Relaxed structures from a DFT study of Li on Si's site in ZrSiO4 (I41/amd)

They can include metastable forms and reference structures, such as a clean host or a free molecule. Learned potentials proposed many of the starting structures, and made any amorphous part.

A periodic cell (LiO168Si41Zr42, atomic moments summing to 0.9 μB), relaxed in r2SCAN with forces of up to 0.13 eV/Å left:
252
Lattice="-13.2452 0 5.988 -6.6226 -13.2452 0 3.3113 3.3113 14.9701" pbc="T T T"
O -4.524 -8.234 0.317
Si -3.317 -4.971 0.741
O -6.639 -10.249 0.954
O -6.884 -12.812 1.223
O -9.976 -12.799 1.825
O -3.312 -6.188 1.821
O -3.325 -3.757 1.819
Si -6.617 -4.958 2.233
Zr -3.311 -1.676 2.232
Li -5.458 -10.402 2.261
O -7.392 -12.384 2.378
O -7.86 -8.242 2.645
O -5.405 -8.417 2.671
O -1.227 -1.76 2.662
O -5.398 -1.642 2.671
O -12.073 -11.586 3.319
O -7.835 -4.96 3.313
O -5.4 -4.962 3.313
Zr -10.073 -11.591 3.702
Si -6.65 -8.297 3.718
Zr -9.929 -4.958 3.737
Zr -3.312 -4.964 3.74
Si -6.618 -1.65 3.742
O -9.93 -9.502 4.141
O -9.938 -7.056 4.147
O -3.293 -0.433 4.137
O -3.322 -7.061 4.157
O -9.931 -2.87 4.173
O -3.328 -2.875 4.155
O -13.24 -9.506 4.802
O -6.704 -9.529 4.78
O -13.243 -7.067 4.809
O -6.591 -7.074 4.786
O -6.612 -2.871 4.811
O -6.622 -0.428 4.813
O -0.046 -0.436 4.828
Si -9.928 -8.279 5.215
Zr -13.241 -4.975 5.231
Zr -6.619 -4.97 5.221
Si -9.929 -1.651 5.247
Si -3.304 -1.651 5.22
Zr -13.278 -11.589 5.258
Zr -6.427 -11.603 5.256
O -8.669 -11.591 5.462
O -11.129 -11.589 5.63
O -2.087 -4.96 5.649
O -17.797 -11.658 5.688
O -15.353 -11.557 5.698
O -11.15 -4.969 5.659
O -8.711 -4.967 5.653
O -4.53 -4.967 5.652
O -15.335 -8.302 6.31
O -11.145 -8.288 6.29
O -8.706 -8.257 6.284
O -4.527 -8.303 6.302
O -11.146 -1.651 6.325
O -8.707 -1.654 6.315
O -2.084 -1.673 6.29
O -4.525 -1.631 6.29
Si -9.837 -11.584 6.636
Zr -13.235 -8.286 6.719
Zr -6.619 -8.284 6.718
Si -9.929 -4.966 6.729
Si -3.307 -4.959 6.72
Zr -13.243 -1.72 6.746
Zr -6.618 -1.656 6.73
Si -16.582 -11.616 6.759
O -13.23 -10.374 7.146
O -6.626 -6.19 7.134
O -13.234 -3.78 7.149
O -6.624 -3.748 7.139
O -6.617 0.442 7.148
O -6.575 -10.364 7.164
O -13.245 -6.209 7.156
O 0.049 0.434 7.176
O -9.837 -10.368 7.724
O -3.212 0.45 7.727
O -16.707 -10.38 7.819
O -9.928 -6.191 7.795
O -3.309 -6.176 7.792
O -9.934 -3.747 7.803
O -3.311 -3.731 7.783
O -9.907 0.424 7.838
Si -13.225 -11.588 8.229
Zr -16.537 -8.262 8.23
Zr -9.92 -8.28 8.203
Zr -3.302 -8.263 8.247
Si -13.244 -4.993 8.229
Si -6.627 -4.97 8.208
Zr -9.927 -1.653 8.244
Zr -3.296 -1.635 8.203
Si 0.053 1.662 8.238
O -14.455 -8.29 8.643
O -12.015 -8.291 8.637
O -7.831 -8.276 8.634
O -5.395 -8.266 8.647
O -7.831 -1.654 8.648
O -12.035 -1.611 8.648
O -5.393 -1.635 8.636
O -1.204 -1.648 8.643
O -14.435 -11.571 9.302
O -11.978 -11.586 9.267
O -14.467 -4.974 9.293
O -12.022 -4.979 9.294
O -7.845 -4.965 9.283
O -5.405 -4.963 9.27
O -1.176 1.667 9.298
O 1.266 1.669 9.318
O -18.574 -11.6 9.558
Zr -9.89 -11.579 9.682
Si -13.232 -8.283 9.716
Si -6.617 -8.27 9.717
Zr -9.933 -4.974 9.722
Zr -3.31 -4.935 9.692
Si -13.256 -1.637 9.722
Si -6.608 -1.642 9.716
Si 0.013 -1.644 9.722
Zr -16.57 -11.622 9.815
O -9.922 -9.498 10.117
O -9.929 -7.063 10.135
O -3.306 -2.836 10.118
O -3.297 -0.408 10.115
O -16.514 -9.5 10.161
O -3.31 -7.023 10.152
O -9.938 -2.887 10.154
O -9.901 -0.458 10.178
O -13.227 -9.495 10.795
O -6.617 -9.488 10.792
O -13.24 -7.057 10.78
O -6.628 -7.045 10.78
O -13.211 -2.867 10.792
O -6.616 -2.863 10.783
O -6.606 -0.423 10.789
O 0.021 -0.425 10.795
Zr -13.203 -11.581 11.214
Si -16.545 -8.28 11.226
Si -9.929 -8.284 11.205
Si -3.316 -8.236 11.24
Zr -13.237 -4.96 11.213
Zr -6.628 -4.953 11.198
Si -9.918 -1.678 11.24
Si -3.303 -1.622 11.2
Zr 0.022 1.669 11.229
O -11.151 -4.97 11.642
O -8.718 -4.963 11.636
O -4.54 -4.882 11.582
O -2.087 -4.883 11.592
O -4.503 1.669 11.629
O -2.071 1.668 11.632
O -15.266 -11.592 11.687
O 2.11 1.71 11.693
O -17.684 -11.597 11.804
O -15.329 -8.256 12.3
O -11.149 -8.283 12.279
O -8.715 -8.281 12.282
O -4.549 -8.241 12.291
O -8.698 -1.669 12.307
O -11.139 -1.645 12.309
O -4.523 -1.619 12.273
O -2.082 -1.623 12.272
Si -3.318 -4.878 12.643
Zr -13.239 -8.273 12.714
Zr -6.621 -8.266 12.71
Si -9.932 -4.964 12.715
Zr -13.234 -1.654 12.718
Zr -6.607 -1.641 12.714
Zr 0.003 -1.65 12.717
Si -3.289 1.669 12.707
Si -9.81 1.66 12.808
O -6.63 -10.361 13.15
O -13.234 -6.181 13.13
O -6.633 -6.169 13.12
O -13.235 -3.744 13.131
O -6.639 -3.73 13.126
O 0.012 0.442 13.143
O -13.223 -10.359 13.154
O -6.597 0.446 13.153
O -3.33 -6.12 13.654
O -3.321 -3.687 13.74
O -9.919 -10.359 13.785
O -9.936 -6.185 13.786
O -9.931 -3.746 13.791
O -3.295 0.454 13.785
O -16.457 -10.354 13.854
O -9.832 0.437 13.862
Zr -9.938 -8.273 14.205
Si -13.237 -4.963 14.204
Si -6.651 -4.952 14.192
Zr -9.918 -1.65 14.235
Zr -3.304 -1.631 14.213
Si -6.6 1.665 14.226
Si 0.002 1.661 14.215
Zr -3.345 -8.138 14.289
O -14.457 -8.259 14.642
O -12.023 -8.268 14.64
O -5.442 -8.274 14.622
O -12.008 -1.653 14.646
O -7.829 -1.648 14.647
O -5.392 -1.639 14.639
O -1.215 -1.649 14.631
O -7.866 -8.249 14.657
O -14.461 -4.958 15.265
O -12.024 -4.96 15.283
O -7.858 -4.972 15.28
O -5.437 -4.937 15.262
O 1.213 1.647 15.298
O -7.808 1.668 15.319
O -5.381 1.667 15.296
O -1.216 1.66 15.29
Zr -3.343 -4.985 15.618
Si -13.242 -8.266 15.717
Si -6.632 -8.27 15.71
Zr -9.94 -4.961 15.712
Si -6.609 -1.637 15.714
Zr -3.305 1.665 15.713
Zr -9.898 1.68 15.772
O -9.955 -9.492 16.143
O -9.957 -7.051 16.146
O -9.925 -2.868 16.144
O -3.293 -2.854 16.131
O -3.303 -0.414 16.143
O -16.551 -9.463 16.161
O -9.925 -0.421 16.174
O -13.24 -9.483 16.794
O -6.596 -7.073 16.816
O -13.244 -7.045 16.786
O -13.236 -2.862 16.783
O -6.618 -2.859 16.785
O -6.612 -0.424 16.795
Si -9.99 -8.273 17.206
Zr -13.245 -4.957 17.199
Zr -6.618 -4.942 17.191
Si -9.928 -1.652 17.223
Zr -6.607 1.67 17.224
O -11.154 -4.965 17.634
O -8.71 -4.973 17.631
O -4.525 1.66 17.643
O -8.702 1.707 17.681
O -11.181 -8.273 18.303
O -15.337 -8.241 18.289
O -11.146 -1.66 18.296
O -8.71 -1.661 18.296
Zr -13.284 -8.274 18.723
Si -9.931 -4.971 18.701
Si -9.921 1.716 18.765
O -13.272 -6.181 19.136
O -13.225 -3.741 19.126
O -6.603 2.881 19.146
O -9.925 0.447 19.789
O -9.921 2.903 19.881
Si -13.246 -4.958 20.203
O -12.02 -1.657 20.642

A periodic cell (LiO168Si41Zr42, charge +2, atomic moments summing to 0.9 μB), relaxed in r2SCAN with forces of up to 0.14 eV/Å left:
252
Lattice="-13.2452 0 5.988 -6.6226 -13.2452 0 3.3113 3.3113 14.9701" pbc="T T T"
O -4.534 -8.277 0.331
Si -3.313 -4.961 0.741
O -6.667 -10.289 0.95
O -6.385 -12.777 1.361
O -3.318 -6.182 1.818
O -3.31 -3.75 1.824
O -9.869 -12.786 1.87
Li -5.343 -10.251 2.119
Si -6.625 -4.974 2.237
Zr -3.32 -1.673 2.253
O -6.757 -12.472 2.586
O -5.409 -8.432 2.673
O -7.863 -8.284 2.656
O -1.21 -1.662 2.672
O -5.402 -1.638 2.68
O -5.833 -11.67 3.265
O -12.094 -11.596 3.317
O -7.842 -4.977 3.317
O -5.405 -4.977 3.314
Zr -10.126 -11.585 3.712
Si -6.654 -8.334 3.73
Zr -9.938 -4.967 3.74
Zr -3.317 -4.965 3.748
Si -6.628 -1.656 3.746
O -3.325 -7.087 4.146
O -9.938 -9.521 4.161
O -9.941 -7.072 4.154
O -9.939 -2.877 4.178
O -3.309 -2.867 4.161
O -3.304 -0.421 4.165
O -6.674 -9.596 4.778
O -13.251 -9.517 4.812
O -13.249 -7.078 4.813
O -6.607 -7.112 4.797
O -6.623 -2.88 4.812
O -6.632 -0.434 4.819
O -0.03 -0.423 4.842
Si -9.931 -8.289 5.228
Zr -13.248 -4.993 5.216
Zr -6.631 -4.981 5.218
Si -9.937 -1.659 5.249
Si -3.307 -1.649 5.238
Zr -13.301 -11.599 5.263
Zr -6.588 -11.615 5.436
O -8.706 -11.601 5.522
O -11.164 -11.593 5.649
O -4.537 -4.971 5.648
O -2.099 -4.973 5.648
O -17.795 -11.626 5.662
O -15.353 -11.578 5.708
O -11.162 -4.982 5.663
O -8.72 -4.985 5.656
O -15.346 -8.309 6.32
O -11.149 -8.294 6.302
O -8.703 -8.288 6.291
O -4.549 -8.314 6.287
O -11.153 -1.666 6.336
O -8.718 -1.658 6.324
O -2.085 -1.659 6.306
O -4.53 -1.649 6.301
Si -16.592 -11.63 6.739
Si -9.898 -11.594 6.679
Zr -13.234 -8.293 6.724
Zr -6.625 -8.261 6.738
Si -9.938 -4.988 6.73
Si -3.318 -4.969 6.722
Zr -13.245 -1.77 6.748
Zr -6.619 -1.67 6.734
O -6.635 -6.191 7.138
O -6.639 -3.755 7.141
O -13.237 -10.381 7.162
O -6.597 -10.387 7.199
O -13.253 -6.219 7.156
O -13.245 -3.79 7.156
O -6.617 0.43 7.162
O 0.025 0.437 7.215
O -16.705 -10.417 7.843
O -9.872 -10.378 7.754
O -9.937 -6.207 7.802
O -3.322 -6.193 7.785
O -9.941 -3.768 7.805
O -3.316 -3.744 7.788
O -3.25 0.438 7.755
O -9.946 0.428 7.85
Si -13.192 -11.599 8.227
Zr -9.929 -8.291 8.223
Zr -3.314 -8.278 8.223
Zr -16.529 -8.23 8.223
Si -13.25 -5.011 8.235
Si -6.637 -4.971 8.216
Zr -9.928 -1.701 8.239
Zr -3.309 -1.649 8.224
Si 0.029 1.654 8.301
O -12.024 -8.301 8.647
O -7.838 -8.284 8.645
O -5.41 -8.274 8.646
O -5.405 -1.648 8.645
O -14.466 -8.312 8.655
O -12.03 -1.671 8.678
O -1.212 -1.657 8.658
O -7.846 -1.649 8.658
O -14.424 -11.59 9.3
O -11.984 -11.594 9.297
O -14.473 -4.987 9.298
O -12.03 -4.986 9.302
O -7.855 -4.972 9.29
O -5.416 -4.969 9.276
O -1.201 1.658 9.335
O 1.246 1.66 9.354
Zr -16.397 -11.64 9.744
Zr -9.897 -11.588 9.716
Si -13.238 -8.301 9.726
Si -6.624 -8.279 9.729
Zr -9.939 -4.989 9.734
Zr -3.321 -4.949 9.696
Si 0.004 -1.652 9.739
Si -6.619 -1.649 9.725
Si -13.25 -1.662 9.756
O -16.563 -9.541 10.14
O -9.927 -9.506 10.141
O -9.936 -7.072 10.149
O -3.322 -7.037 10.137
O -3.316 -2.848 10.13
O -3.309 -0.418 10.134
O -9.936 -2.884 10.151
O -9.945 -0.443 10.164
O -13.24 -9.52 10.797
O -6.623 -9.496 10.806
O -13.248 -7.077 10.79
O -6.634 -7.054 10.793
O -13.252 -2.882 10.816
O -6.63 -2.868 10.793
O -6.623 -0.423 10.793
O 0.012 -0.43 10.81
Si -16.566 -8.309 11.212
Si -9.932 -8.29 11.225
Si -3.327 -8.253 11.213
Zr -13.247 -4.988 11.222
Zr -6.637 -4.964 11.206
Si -9.94 -1.674 11.235
Si -3.313 -1.635 11.214
Zr -6.56 1.65 11.257
Zr 0.02 1.661 11.269
O -17.742 -11.597 11.585
O -15.308 -11.608 11.649
O -11.161 -4.973 11.648
O -8.727 -4.97 11.644
O -4.551 -4.89 11.59
O -2.095 -4.894 11.598
O -4.504 1.66 11.655
O -2.074 1.661 11.658
O 2.107 1.715 11.707
O -15.345 -8.295 12.28
O -11.155 -8.293 12.294
O -8.718 -8.284 12.305
O -4.547 -8.251 12.285
O -11.167 -1.661 12.295
O -8.719 -1.654 12.298
O -4.535 -1.629 12.285
O -2.092 -1.635 12.288
Si -3.326 -4.873 12.643
Zr -13.249 -8.287 12.72
Zr -6.627 -8.279 12.721
Si -9.942 -4.969 12.722
Zr -13.248 -1.7 12.749
Zr -6.622 -1.658 12.719
Zr -0.005 -1.658 12.723
Si -9.917 1.651 12.718
Si -3.287 1.666 12.732
O -13.248 -6.198 13.134
O -6.629 -6.189 13.138
O -13.247 -3.765 13.143
O -6.656 -3.744 13.134
O -13.239 -10.379 13.154
O -6.628 -10.366 13.166
O -6.612 0.437 13.153
O 0.012 0.439 13.171
O -3.334 -6.117 13.66
O -16.566 -10.373 13.78
O -9.923 -10.363 13.806
O -9.941 -6.188 13.795
O -9.942 -3.745 13.792
O -3.329 -3.696 13.755
O -9.952 0.435 13.784
O -3.3 0.45 13.807
Zr -9.935 -8.275 14.222
Zr -3.331 -8.118 14.22
Si -13.249 -4.986 14.215
Si -6.663 -4.964 14.201
Zr -9.932 -1.652 14.223
Zr -3.313 -1.633 14.221
Si -6.621 1.652 14.234
Si 0.006 1.662 14.238
O -14.471 -8.284 14.633
O -12.032 -8.282 14.641
O -5.391 -8.323 14.647
O -12.025 -1.662 14.649
O -5.406 -1.65 14.643
O -7.845 -1.645 14.644
O -1.219 -1.647 14.642
O -7.837 -8.272 14.683
O -14.472 -4.975 15.274
O -12.033 -4.973 15.289
O -7.866 -4.982 15.292
O -5.445 -4.943 15.271
O -7.846 1.652 15.302
O -5.404 1.655 15.305
O -1.209 1.674 15.318
O 1.226 1.661 15.318
Zr -3.373 -4.979 15.623
Si -13.256 -8.28 15.711
Si -6.593 -8.279 15.723
Zr -9.95 -4.963 15.716
Si -6.626 -1.644 15.715
Zr -9.92 1.671 15.749
Zr -3.318 1.659 15.723
O -16.561 -9.479 16.133
O -9.968 -7.056 16.149
O -9.934 -2.868 16.141
O -3.303 -2.875 16.138
O -9.964 -9.499 16.151
O -9.932 -0.419 16.153
O -3.311 -0.427 16.152
O -13.257 -9.496 16.792
O -13.258 -7.059 16.783
O -6.576 -7.08 16.829
O -13.242 -2.873 16.795
O -6.632 -2.867 16.787
O -6.627 -0.431 16.797
Si -10.014 -8.277 17.205
Zr -13.253 -4.967 17.204
Zr -6.629 -4.946 17.201
Si -9.936 -1.647 17.213
Zr -6.624 1.66 17.229
O -11.161 -4.97 17.639
O -8.717 -4.988 17.64
O -4.535 1.656 17.645
O -8.711 1.712 17.683
O -11.196 -8.28 18.308
O -15.353 -8.25 18.274
O -11.152 -1.656 18.293
O -8.719 -1.659 18.29
Zr -13.287 -8.28 18.703
Si -9.941 -4.983 18.706
Si -9.923 1.725 18.775
O -13.271 -6.193 19.135
O -13.244 -3.75 19.141
O -6.618 2.878 19.155
O -9.925 0.45 19.802
O -9.923 2.905 19.916
Si -13.257 -4.973 20.207
O -12.02 -1.66 20.639

A periodic cell (LiO64Si15Zr16, charge +3), relaxed in HSE06 with forces of up to 0.22 eV/Å left:
96
Lattice="6.6226 -6.6226 5.988 6.6226 6.6226 5.988 -6.6226 -6.6226 5.988" pbc="T T T"
O -1.21 -1.692 2.67
O 1.208 -1.668 2.684
Si -0.005 -1.657 3.77
Zr 3.496 1.61 3.773
O 3.318 -2.887 4.173
O 3.28 -0.444 4.179
O -0.011 -0.395 4.815
O -0.007 -2.859 4.858
Si 3.284 -1.671 5.25
Zr 0.003 -4.97 5.257
O 2.103 1.639 5.564
O -4.558 -5.025 5.676
O -2.105 -4.958 5.711
O 2.114 -4.967 5.699
O 4.557 -5.041 5.682
O 4.544 1.631 5.685
O 2.076 -1.686 6.337
O 4.505 -1.628 6.316
Si -3.345 -5.013 6.746
Zr 6.559 -1.508 6.713
Si 3.285 1.642 6.726
Si 3.347 -4.988 6.756
Zr -0.001 -1.68 6.762
Zr 6.619 4.856 6.762
O 6.59 -3.625 6.86
O 0.003 -6.182 7.16
O 0.004 -3.749 7.174
O 6.64 0.477 7.194
O 6.624 2.854 7.179
O 6.767 -6.14 7.339
O 3.27 0.433 7.804
O 3.275 2.855 7.799
O -3.33 -6.185 7.877
O 3.35 -6.179 7.872
O -3.497 -3.809 7.869
O 3.395 -3.789 7.866
Li 7.905 -3.623 8.124
Zr -3.309 -8.315 8.238
Zr 3.302 -8.31 8.243
Si 0.008 -4.97 8.218
Zr 3.303 -1.653 8.251
Si 6.622 1.669 8.29
O 6.162 -5.839 8.454
O 5.408 -1.661 8.648
O -1.216 -8.255 8.661
O 1.214 -8.238 8.653
O 7.824 -1.798 8.659
O -1.212 -1.655 8.691
O 1.213 -1.651 8.687
O 6.737 -4.846 9.111
O -1.187 -4.955 9.32
O 1.193 -4.97 9.329
O 5.4 1.663 9.345
O 7.845 1.666 9.344
Si 0.003 -8.247 9.725
Zr 3.153 -4.977 9.727
Si 6.603 -1.693 9.749
Zr 3.309 1.647 9.746
Si 0.006 -1.645 9.774
Zr 9.927 1.649 9.753
O 9.916 -0.464 10.142
O 3.289 -9.502 10.163
O 3.325 -7.059 10.172
O 3.307 -2.893 10.163
O 9.94 -2.908 10.155
O 3.317 -0.451 10.156
O 0.021 -9.487 10.779
O -0.018 -7.025 10.807
O 0.002 -2.889 10.828
O 6.614 -2.938 10.807
O 6.635 -0.468 10.81
O 0.003 -0.453 10.896
Zr -0.016 -11.583 11.157
Si 3.296 -8.287 11.246
Si 3.309 -1.667 11.238
Si 9.932 -1.681 11.232
Zr 0.012 -4.948 11.275
Zr 6.621 -4.976 11.42
O 4.526 -4.978 11.545
O 2.087 -4.971 11.661
O 2.078 -8.265 12.327
O 4.516 -8.31 12.335
O 2.09 -1.66 12.323
O 4.53 -1.658 12.311
O 8.715 -1.669 12.309
O 11.153 -1.66 12.313
Si 3.34 -4.968 12.7
Zr 6.623 -1.64 12.733
O 6.614 -6.183 13.186
O 6.623 -3.757 13.183
O 3.343 -6.179 13.784
O 3.352 -3.765 13.783
Zr 3.348 -8.228 14.23
Si 6.62 -4.967 14.263
O 5.402 -4.974 15.319
O 7.834 -4.976 15.32

A periodic cell (LiO64Si15Zr16, charge +2, net moment 1 μB), relaxed in HSE06 with forces of up to 0.11 eV/Å left:
96
Lattice="6.6226 -6.6226 5.988 6.6226 6.6226 5.988 -6.6226 -6.6226 5.988" pbc="T T T"
O -1.224 -1.657 2.672
O 1.191 -1.681 2.696
Si -0.027 -1.665 3.78
Zr 3.43 1.603 3.76
O 3.292 -2.884 4.158
O 3.246 -0.447 4.173
O -0.026 -2.878 4.851
O -0.053 -0.428 4.859
Zr 0.001 -4.974 5.237
Si 3.251 -1.674 5.242
O 2.097 1.649 5.606
O -4.534 -5.001 5.669
O -2.097 -4.956 5.699
O 2.099 -4.971 5.699
O 4.532 -5.021 5.678
O 4.522 1.63 5.671
O 2.046 -1.684 6.333
O 4.467 -1.645 6.306
Si -3.329 -5.001 6.743
Zr 6.546 -1.69 6.651
Si 3.292 1.646 6.738
Si 3.334 -4.977 6.757
Zr -0.022 -1.671 6.785
Zr 6.598 4.851 6.76
O 6.579 -3.664 6.943
O -0.016 -6.167 7.139
O -0.018 -3.736 7.181
O 6.626 0.424 7.17
O 6.605 2.834 7.18
O 6.874 -6.159 7.39
O 3.264 0.437 7.812
O 3.29 2.864 7.803
O -3.328 -6.188 7.854
O 3.365 -6.17 7.872
O -3.468 -3.795 7.857
O 3.342 -3.781 7.867
Li 7.892 -3.631 8.11
Zr -3.333 -8.313 8.224
Zr 3.291 -8.301 8.236
Si -0.032 -4.963 8.215
Zr 3.29 -1.648 8.247
Si 6.617 1.611 8.263
O -1.244 -8.197 8.603
O 1.201 -8.19 8.61
O 6.499 -5.842 8.572
O 7.821 -1.814 8.666
O 5.37 -1.665 8.654
O -1.228 -1.628 8.71
O 1.191 -1.625 8.706
O 7.366 -5.055 9.24
O -1.232 -4.959 9.308
O 1.16 -4.974 9.321
O 5.401 1.633 9.334
O 7.842 1.637 9.326
Si -0.025 -8.19 9.663
Zr 3.119 -4.974 9.72
Si 6.579 -1.713 9.725
Zr 3.301 1.646 9.749
Si -0.013 -1.602 9.805
Zr 9.934 1.645 9.75
O 3.291 -9.491 10.149
O 9.903 -0.465 10.14
O 3.308 -7.054 10.167
O 3.274 -2.896 10.16
O 9.922 -2.914 10.155
O 3.291 -0.451 10.158
O -0.034 -9.432 10.675
O -0.038 -7.009 10.773
O 6.561 -2.964 10.782
O -0.019 -2.877 10.834
O 6.627 -0.49 10.798
O -0.013 -0.425 10.943
Si 3.292 -8.283 11.24
Si 3.283 -1.669 11.231
Si 9.916 -1.684 11.225
Zr -0.011 -11.424 11.262
Zr -0.015 -4.977 11.284
Zr 6.634 -4.984 11.437
O 4.521 -4.978 11.53
O 2.08 -4.968 11.654
O 2.078 -8.273 12.313
O 4.507 -8.308 12.334
O 2.075 -1.674 12.328
O 4.509 -1.665 12.289
O 8.698 -1.677 12.294
O 11.13 -1.665 12.314
Si 3.337 -4.969 12.689
Zr 6.6 -1.631 12.7
O 6.613 -6.162 13.213
O 6.617 -3.746 13.191
O 3.347 -6.179 13.773
O 3.35 -3.763 13.769
Zr 3.327 -8.231 14.227
Si 6.616 -4.944 14.299
O 5.386 -4.946 15.332
O 7.841 -4.932 15.335

A periodic cell (LiO64Si15Zr16, net moment 1 μB), relaxed in HSE06 with forces of up to 0.12 eV/Å left:
96
Lattice="6.6226 -6.6226 5.988 6.6226 6.6226 5.988 -6.6226 -6.6226 5.988" pbc="T T T"
O -1.244 -1.748 2.677
O 1.182 -1.62 2.663
Si -0.029 -1.633 3.75
Zr 3.243 1.619 3.844
O 3.275 -2.886 4.142
O 3.281 -0.464 4.191
O 0.012 -2.857 4.829
O -0.064 -0.432 4.848
Zr 0.004 -4.948 5.247
Si 3.268 -1.688 5.244
O 4.491 -4.973 5.642
O -4.549 -5.044 5.691
O -2.116 -4.942 5.706
O 2.074 -4.949 5.686
O 4.562 1.642 5.716
O 2.151 1.63 5.838
O 2.067 -1.678 6.339
O 4.483 -1.679 6.308
Zr 6.573 -1.704 6.648
Si 3.305 -4.971 6.74
Zr 6.596 4.888 6.746
Si -3.344 -4.991 6.771
Zr -0.015 -1.639 6.76
Si 3.399 1.64 6.837
O 6.628 -3.641 6.929
O -0.032 -6.159 7.144
O 6.387 -6.207 7.183
O -0.028 -3.728 7.174
O 6.631 0.428 7.174
O 6.624 2.843 7.173
O -3.327 -6.197 7.846
O 3.273 -6.184 7.829
O -3.484 -3.756 7.829
O 3.34 -3.784 7.858
O 3.386 0.423 7.89
O 3.378 2.865 7.882
Zr -3.336 -8.278 8.228
Zr 3.297 -8.3 8.239
Si -0.07 -4.953 8.229
O 5.894 -5.785 8.305
Li 7.769 -3.784 8.264
Zr 3.303 -1.657 8.251
Si 6.632 1.626 8.256
O -1.243 -8.212 8.602
O 1.205 -8.2 8.612
O 7.826 -1.799 8.672
O 5.375 -1.655 8.655
O -1.224 -1.628 8.684
O 1.205 -1.641 8.69
O 1.166 -4.962 9.308
O -1.256 -4.944 9.315
O 7.864 1.647 9.308
O 5.429 1.648 9.353
O 7.885 -4.943 9.601
Si -0.024 -8.204 9.663
Zr 3.147 -4.983 9.708
Si 6.585 -1.678 9.725
Zr 9.955 1.656 9.71
Si -0.009 -1.617 9.773
Zr 3.303 1.645 9.789
O 3.324 -7.064 10.143
O 9.899 -0.439 10.138
O 3.258 -9.494 10.182
O 3.28 -2.892 10.152
O 9.957 -2.875 10.163
O 3.295 -0.458 10.174
O -0.031 -9.446 10.668
O -0.026 -7.016 10.767
O -0.012 -2.873 10.817
O 6.524 -2.898 10.799
O 6.635 -0.453 10.793
O -0.006 -0.433 10.886
Si 3.295 -8.271 11.241
Zr -0.026 -4.97 11.25
Si 3.284 -1.677 11.235
Si 9.919 -1.658 11.224
Zr -0.023 -11.465 11.291
Zr 6.792 -4.972 11.284
O 4.551 -4.974 11.478
O 2.107 -4.976 11.632
O 4.513 -8.311 12.322
O 2.085 -8.217 12.31
O 2.075 -1.68 12.32
O 4.505 -1.653 12.294
O 8.697 -1.682 12.289
O 11.123 -1.652 12.317
Si 3.388 -4.968 12.652
Zr 6.597 -1.644 12.704
O 6.639 -6.173 13.185
O 6.644 -3.732 13.171
O 3.371 -3.756 13.74
O 3.38 -6.176 13.751
Zr 3.321 -8.255 14.224
Si 6.644 -4.947 14.254
O 5.409 -4.948 15.302
O 7.865 -4.948 15.313

A periodic cell (LiO64Si15Zr16, charge -1, net moment 2 μB), relaxed in HSE06 with forces of up to 0.20 eV/Å left:
96
Lattice="6.6226 -6.6226 5.988 6.6226 6.6226 5.988 -6.6226 -6.6226 5.988" pbc="T T T"
O -1.213 -1.65 2.659
O 1.209 -1.66 2.668
Si -0.005 -1.654 3.744
Zr 3.215 1.65 3.785
O 3.303 -2.877 4.163
O 3.31 -0.456 4.168
O 0.006 -2.872 4.817
O -0.056 -0.444 4.821
Zr 0.006 -4.966 5.248
Si 3.297 -1.664 5.242
O -4.507 -4.963 5.638
O 4.513 -4.971 5.646
O -2.089 -4.96 5.681
O 2.094 -4.961 5.68
O 4.547 1.654 5.698
O 2.118 1.665 5.79
O 2.08 -1.651 6.32
O 4.507 -1.658 6.313
Si -3.322 -4.966 6.748
Si 3.323 -4.966 6.747
Zr 6.621 -1.742 6.685
Zr 6.62 4.858 6.732
Zr -0.01 -1.639 6.755
Si 3.362 1.655 6.797
O 6.66 -6.341 6.933
O 6.629 -3.678 6.929
O -0.007 -6.165 7.142
O -0.007 -3.733 7.166
O 6.619 0.409 7.165
O 6.621 2.823 7.184
O -3.34 -6.198 7.799
O 3.315 -6.186 7.82
O 3.311 -3.754 7.828
O -3.336 -3.746 7.812
O 3.357 0.433 7.859
O 3.369 2.877 7.86
Zr -3.32 -8.27 8.231
Zr 3.315 -8.272 8.23
Si -0.033 -4.957 8.233
Li 6.764 -4.885 8.18
Zr 3.32 -1.661 8.238
Si 6.629 1.598 8.251
O -1.223 -8.217 8.607
O 1.226 -8.205 8.614
O 5.394 -1.68 8.652
O 7.844 -1.677 8.656
O -1.215 -1.636 8.674
O 1.219 -1.645 8.678
O -1.23 -4.967 9.312
O 1.193 -4.965 9.305
O 5.343 -4.992 9.332
O 5.42 1.633 9.337
O 7.846 1.632 9.325
O 7.909 -5.009 9.525
Si -0.002 -8.205 9.666
Si 6.618 -1.672 9.71
Zr 9.948 1.65 9.736
Zr 3.232 -4.969 9.772
Si 0 -1.631 9.752
Zr 3.313 1.652 9.762
O 3.316 -9.481 10.155
O 3.332 -7.056 10.156
O 3.314 -2.884 10.153
O 9.94 -2.867 10.155
O 3.308 -0.452 10.166
O 9.931 -0.439 10.16
O -0.001 -9.45 10.669
O -0.003 -7.032 10.777
O -0.002 -2.871 10.81
O 6.58 -2.884 10.788
O 6.628 -0.454 10.796
O -0.001 -0.406 10.828
Zr -0.001 -11.462 11.243
Si 3.323 -8.272 11.234
Zr -0.034 -4.995 11.231
Zr 6.708 -4.97 11.199
Si 3.307 -1.671 11.232
Si 9.934 -1.659 11.227
O 2.079 -4.969 11.665
O 4.517 -4.968 11.658
O 2.104 -8.256 12.293
O 4.532 -8.287 12.317
O 2.094 -1.711 12.304
O 4.524 -1.659 12.297
O 8.715 -1.668 12.295
O 11.142 -1.684 12.309
Si 3.316 -4.97 12.734
Zr 6.613 -1.652 12.698
O 6.638 -6.18 13.159
O 6.637 -3.72 13.155
O 3.307 -6.188 13.81
O 3.3 -3.752 13.81
Zr 3.298 -8.29 14.228
Si 6.633 -4.947 14.217
O 5.404 -4.941 15.278
O 7.86 -4.94 15.28
